* Pt6Cd3Ag (space group Pm): HSE06 average volume per atom 16.4 Å³ per atom
* ordered Sn0.0625Ge0.75Si0.1875 (space group No. 156), -1.5% biaxial strain parallel to (0001): TM calculated band gap 0.00 eV
* Ga3InAsSb2P (space group No. 6): HSE06 calculated smallest direct gap 0.638 eV
* Sr3NiO4 (space group No. 167): HSE06 ρ 5.161 g/cm³, average distance from each atom to its closest neighbor 2.182 Å, cell length a 7.462 Å, c 15.43 Å, average distance from Sr to its 7 nearest neighbors 2.632 Å
* Cu2ZnSiS2Te2 (space group No. 42): PBEsol average volume per atom 21.5 Å³ per atom
* YCd2SbO6 (space group No. 146), in the unit cell of YCd2BiO6: PBEsol minimum optical phonon frequency ω_min at the Γ point (imaginary modes negative) 79.80 1/cm
* PbMg4Te2Se3 (space group No. 8): r2SCAN (remark: without LO-TO splitting) maximum zone-center phonon frequency (no LO-TO splitting) 294 1/cm
* SiGeS2Se2 (space group No. 74): HSE06+D3(BJ) electron band mass 0.33 m_0
* MgCu2GeO4 (space group I-4): r2SCAN (remark: without LO-TO splitting) maximum zone-center phonon frequency (no LO-TO splitting) 714 1/cm
* AuAg3 (space group No. 139), -2% biaxial strain parallel to (001): r2SCAN (remark: without LO-TO splitting) maximum zone-center phonon frequency (no LO-TO splitting) 158 1/cm
* Ba3Sn2O7 (space group No. 65): optB88-vdW (remark: doubtful: it includes the strain energy of another functional's geometry) formation energy -2.54 eV/atom
* NaTlS2 (space group No. 187): SCAN+rVV10 formation energy -0.66 eV/atom
* Cu2SiTe3 (space group No. 44): r2SCAN ρ 5.720 g/cm³, average distance from each atom to its closest neighbor 2.538 Å, cell length a 4.229 Å, cell length b 12.50 Å, c 5.908 Å, average distance from the Te site to its 4 nearest neighbors 2.568 Å [measured: Cu2SiTe3 (phase not stated): density 5.47 g/cm³]
* B4 magnesium selenide, -1.5% biaxial strain parallel to (10-10): PET-OMat-S (machine-learned potential) average volume per atom 26.6 Å³ per atom
* Ta3TiW4 (space group No. 123): PET-OMAD-S (machine-learned potential) stiffness matrix element C44 46.83 GPa, polycrystalline Poisson's ratio ν (Hill average) 0.397, longitudinal wave velocity of the polycrystalline aggregate 4.084 km s⁻¹, shear sound speed (polycrystalline) 1.687 km s⁻¹, elastic-constant Debye temperature TD 224.2 K
* ordered Ba0.5Sr0.5O (space group No. 51): rigid-ion Morse (force field) alloy formation enthalpy from the P63/mmc parent compounds BaO and SrO 36.39 meV/atom
* Mg2Zr2Al (space group No. 139): r2SCAN minimum optical phonon frequency ω_min at the Γ point (imaginary modes negative) 105.3 1/cm
* Hf2ZnNi3Al2 (space group No. 115): PBEsol average volume per atom 14.1 Å³ per atom
* Ag7Sn (space group No. 225), (111)-plane biaxial strain: +1.5%, cell clamped out of plane: r2SCAN+SOC average DOS within approximately ±0.2 eV of the Fermi level 0.248 states/eV per atom, E(ε) − E(0) 5.406 meV/atom, average of the two in-plane principal stresses (tension taken as positive) 3.055 GPa
* InAl2PSb2 (space group No. 44): GAM average volume per atom 29.1 Å³ per atom
* Cs3TaS2Po2 (space group No. 42): PBEsol G_VRH 5.19 GPa, VRH Young's modulus 13.57 GPa, polycrystalline Poisson's ratio ν (Hill average) 0.306, longitudinal wave velocity of the polycrystalline aggregate 1.914 km s⁻¹, shear sound speed (polycrystalline) 1.012 km s⁻¹
* CaLi2 (space group No. 227): r2SCAN+SOC average volume per atom 28.5 Å³ per atom [measured: volume 28.94 Å³/atom (diffraction)]
* Mg4ZnCd3Al4 (space group No. 215): HSEsol calculated band gap 0.00 eV
* Y3PdAg2 (space group No. 123), at 1.5 GPa: HSE06 calculated band gap 0.00 eV
* MgHfIrAl (space group No. 216), in the unit cell of MgHfIrGa: PBEsol minimum optical phonon frequency ω_min at the Γ point (imaginary modes negative) 114.1 1/cm
* Ta2Ti3Mn (space group No. 166): SevenNet-l3i5 (machine-learned potential) formation energy -0.08 eV/atom
* Ti2S2SeTe (space group No. 156): BEEF-vdW average volume per atom 23.3 Å³ per atom
* MoCo (space group No. 123), in the unit cell of MoIr: LDA (VWN) average DOS within approximately ±0.2 eV of the Fermi level 0.872 states/eV per atom, average electron speed at the Fermi level 4.184 10⁵ m/s, largest single-site spin moment (m_max) 0.000 μ_B
* AgSnGaF6 (space group No. 149), -2% biaxial strain parallel to (11-20): LDA E(ε) − E(0) 0.244 meV/atom, average of the two in-plane principal stresses (tension taken as positive) -0.150 GPa
* Pt2CoAl3 (space group No. 123), +1.5% uniaxial deformation along [110]: PET-OMAD-S (machine-learned potential) (remark: without LO-TO splitting) maximum zone-center phonon frequency (no LO-TO splitting) 344 1/cm
* Mg3Sc4Rh (space group No. 123): SevenNet-l3i5 (machine-learned potential) formation energy -0.30 eV/atom
* MgAg2SnSe4 (space group No. 121): HSE06 electron band mass 0.14 m_0